Task: estimate the GW (G0W0@r²SCAN) result for ScTaO4 (I4_1/a).
Answer: calculated direct band gap 5.997 eV

Task: estimate the HSE06 result for B7N5As2 (I-4m2).
Answer: calculated direct band gap 1.188 eV

Q: What does HSE06 give for Sc2InYN4 (P4mm)?
A: The calculated direct band gap is 1.415 eV.

Task: estimate the HSE06 result for InAl5P4As2 (P3m1) (on the lattice of InAl5P4Sb2).
Answer: calculated direct band gap 1.633 eV

Q: What does HSE06 give for HgCdSSe (R3m)?
A: The calculated direct band gap is 0.745 eV and the directional harmonic mean hole mass ⟨1/mh*⟩⁻¹ is 0.185 m₀.

Q: What does PBEsol give for Mg3PCl3 (Pm-3m)?
A: The calculated direct band gap is 2.319 eV.

In the lab, unstrained GeO2 (rutile, P42/mnm) shows a band gap of 4.6 eV.
Q: What does GW (G0W0@r²SCAN) give for β-cristobalite-type GeO2 (I-42d) (biaxially strained by +2% in the (001) plane)?
A: The calculated direct band gap is 7.138 eV.

Q: What does evGW0@r²SCAN give for CdZn2S2Se (P3m1)?
A: The calculated direct band gap is 2.553 eV.

Q: What does PBEsol give for Li7TaO6 (R3) (biaxially strained by +1.2% in the (0001) plane)?
A: The calculated direct band gap is 4.671 eV.

Experimentally, CuAlS2 (I-42d) at ambient pressure has a band gap of 3.5 eV (optical absorption and thermoreflectance).
Q: What does PBEsol give for chalcopyrite CuAlS2 (I-42d) (at 8 GPa)?
A: The calculated direct band gap is 1.825 eV.

Q: What does DD-RSH-CAM give for CaIn2Cl4 (C2/m)?
A: The calculated direct band gap is 4.818 eV.

Task: estimate the PBEsol result for ordered InP0.8Sb0.2 (I-4m2) (biaxially strained by -3% in the (001) plane, cell otherwise fixed).
Answer: calculated direct band gap 0.225 eV

Task: estimate the r²SCANh result for ordered SnS0.375Se0.125Te0.5 (R-3m) (in the Pb8S3SeTe4 lattice).
Answer: calculated direct band gap 0.411 eV

When unstrained As2Te3 (monoclinic, C2/m) is measured, the band gap is 1.0 eV (0 K).
Task: estimate the HSE06+D3(BJ) result for alpha-As2Te3 (C2/m) ([001] axis strained uniaxially by -3%).
Answer: calculated direct band gap 0.734 eV, strain-induced change in total energy 3.660 meV atom⁻¹ and axial stress under uniaxial loading (tensile positive) -1.410 GPa

Task: estimate the HSE06 result for BeHg2ZnTe4 (Pmm2).
Answer: calculated direct band gap 1.215 eV and directional harmonic mean hole mass ⟨1/mh*⟩⁻¹ 0.180 m₀

Experimentally, ZnTe (P63mc) has a band gap of 2.3 eV (nanostructure, micro-photoluminescence of single nanowires at room temperature).
Task: estimate the HSE06 result for wurtzite ZnTe (P6_3mc) ([1-100]–[11-20] shear strain: +5.4%).
Answer: calculated direct band gap 2.116 eV

Task: estimate the LDA result for SrAgO2 (C2/m) (+2.4% uniaxial deformation along [001], cell otherwise fixed).
Answer: calculated direct band gap 0.871 eV

Task: estimate the MS2 result for CsRbLi2Te2 (P4mm).
Answer: calculated direct band gap 2.836 eV

Task: estimate the PBEsol result for Rb3CuI2 (Immm) (biaxially strained by +1.5% in the (001) plane).
Answer: calculated direct band gap 2.413 eV

Task: estimate the HSEsol result for Cu2HgSnTe4 (I-42m) (+1.5% shear strain between [110] and [001]).
Answer: calculated direct band gap 0.274 eV

Task: estimate the evGW@r²SCAN result for ordered In0.25Ga0.5Al0.25As (I-4).
Answer: calculated direct band gap 1.679 eV

Task: estimate the LAK result for LiCdCl3 (Pm-3m).
Answer: calculated direct band gap 3.718 eV

Q: What does r2SCAN give for InAl3BP5 (R3m) (in the InAl3BAs5 lattice)?
A: The calculated direct band gap is 0.438 eV.

Q: What does DD-RSH-CAM give for RbKLi2Se2 (P4mm) (+3% biaxial strain in the (110) plane)?
A: The calculated direct band gap is 4.158 eV.